According to GGA-PBE, the (10-10) surface of anti-CdI2-type Ti2O (P-3m1) (10.3 Å film) has a surface energy of 2.60 J/m².
In experiments on MoTe2 (P63/mmc), the volume is 24.96 Å³/atom (diffraction). According to rev-vdW-DF2, hexagonal molybdenum ditelluride has a volume of 25.6 Å³ per atom.
At the GGA-PBEsol level, a (010)-oriented CoNiGeSi surface (Pmc21) (t_film = 11.7 Å) shows a work function of 4.35 eV.
At the GGA-PBE level, the (010) surface of Sn2CdSeTe2 (P21/m) (8.8 Å film) shows an electron affinity of 4.08 eV.